Computed values

Crystal & Symmetry & Case & Theory & Remark & Result & measured \\
\hline
SnSr2BaN & P2/m & - & HISS & - & DOS within ~0.4 eV of EF 0.777 states/eV per atom & - \\
ordered MgSe0.5Te0.5 & R3m & (11-20)-oriented surface, thickness t = 6.6 Å & TASK & - & E_vac − E_CBM 2.13 eV & - \\
ordered PbSe0.4Te0.6 & R-3m & (11-20)-oriented surface, thickness t = 4.5 Å & r2SCAN meta-GGA & - & ionisation energy 4.90 eV & - \\
BiSnSbTe4 & P2/m & two-dimensional (2D) nanosheet, 2-layer stack & HSE06 hybrid DFT & - & calculated energy gap 0.82 eV & - \\
VRbO3 & Pbcm & (010)-oriented surface, thickness t = 5.7 Å & HSE06 hybrid DFT & - & calculated Eg^dir 4.642 eV & bulk VRbO3 (Pbcm): band gap 3.1 eV (powder, 295 K, diffuse reflectance) \\
RuTa5 & C2/m & (100)-oriented surface, thickness t = 14.5 Å & DFT (PBEsol) & - & DOS within ~0.2 eV of EF 0.942 states/eV per atom & - \\
hexagonal close-packed Ti & - & substitutional Ga dopant, dopant: Ga, 3.12% & r2SCAN meta-GGA & - & DOS within ~0.4 eV of EF 1.103 states/eV per atom & - \\
TiHfMg2P3N & C2/m & - & r2SCAN meta-GGA & - & density ρ 4.783 g/cm3; nearest-neighbor distance averaged over all atoms 2.430 Å; lattice parameter along the a axis 12.19 Å; lattice constant b 7.070 Å; cell length c 7.400 Å; lattice parameter β (conventional cell) 123.7 ° & - \\
Sc3ZnN2 & P63/mmc & In substituting for Zn, 1 in 8 & r2SCAN+SOC & doubtful: it includes the strain energy of another functional's geometry & ΔE_sub -0.94 eV & - \\
Ni4Pt5 & C2/m & (001)-oriented surface, thickness t = 15.1 Å & DFT (PBEsol) & - & DOS within ~0.2 eV of EF 1.642 states/eV per atom; near-EF spin polarization -43.17 %; maximum local spin moment 0.709 Bohr magnetons & - \\
ordered Sn0.5Ge0.25Si0.25 & P-6m2 & substitutional Sb impurity at the Si site, 1 of 8 replaced & BEEF-vdW & doubtful & DOS within ~0.4 eV of EF 0.196 states/eV per atom & - \\
Cu2TiF8 & P-3m1 & - & HSE06 hybrid DFT & - & maximum local spin moment 0.875 Bohr magnetons & - \\
Sn6Ir4Zr & I-42m & - & SOGGA & - & DOS within ~0.4 eV of EF 0.443 states/eV per atom & - \\
AlMo4S8 & I-4m2 & (001)-oriented surface, thickness t = 4.8 Å & HSE06 hybrid DFT & doubtful: it includes the strain energy of another functional's geometry & surface energy per unit area 0.44 J/m2 & - \\
Cu8AgSe6 & R-3 & - & rev-vdW-DF2 & - & DOS within ~0.4 eV of EF 0.544 states/eV per atom & - \\
Ga2Mg3O6 & R3m & neutral Ga-site vacancy (5-fold site), 33-atom supercell & HSE06 hybrid DFT & - & calculated largest energy gap near the Fermi level 2.275 eV; calculated highest occupied to lowest unoccupied eigenvalue gap 0.000 eV; total spin magnetic moment of the cell 3 Bohr magnetons; maximum local spin moment 0.738 Bohr magnetons & - \\